First-principles data

Compound	Symmetry	System	lab value	Method	Volume per atom [Å³/atom]
tetragonal SRO (SrRuO3)	I4/mcm	under uniaxial strain of -1.2% in the [100] direction	unstrained SrRuO3 (Pnma): volume 12.08 Å³/atom (diffraction)	DFT-r2SCAN	12.1
orthorhombic Hf3Zr3Al2N2	Amm2	biaxially strained by +1.2% in the (100) plane	-	DFT-PBEsol	17.0
Ge5Sn	Imm2	-	-	LAK	26.3
InGa3N3As	Cm	-	-	DFT (LDA)	14.6